{"compound": "HfCo2Si2", "space_group": "#139", "method": "TPSS", "DOS near E_F (about ±0.2 eV) [states/eV per atom]": 0.466}
{"compound": "BaSrPbZrO6", "space_group": "F-43m", "method": "revPBE", "electron band mass [m₀]": 0.38}
{"compound": "Si2CGe", "space_group": "#115", "system": "+2% isotropic strain within the (001) plane", "method": "GFN1-xTB (tight binding)", "volume [Å³ per atom]": 16.6}
{"compound": "La2ZnTiO6 (lanthanum zinc titanate)", "space_group": "#148", "system": "-2% isotropic strain within the (0001) plane", "method": "DFT-LDA", "hole effective mass (harmonic mean over directions) [m₀]": 0.819}
{"compound": "ScGaN2", "space_group": "#156", "system": "+4.5% isotropic strain within the (11-20) plane", "method": "GGA-PBEsol", "strain energy [meV/atom]": 40.00, "direction-averaged in-plane stress σ_ip (positive for tension) [GPa]": 11.27}
{"compound": "C15 ScIr2", "space_group": "Fd-3m", "method": "GGA-PBE", "volume [Å³ per atom]": 16.9, "measured": "volume = 16.53 Å³/atom (diffraction)"}
{"compound": "InLiH2F2", "space_group": "#160", "method": "mBJ", "calculated minimum direct energy gap [eV]": 5.430}
{"compound": "In5P4As", "space_group": "Cm", "method": "GGA-PBEsol", "volume [Å³ per atom]": 25.9}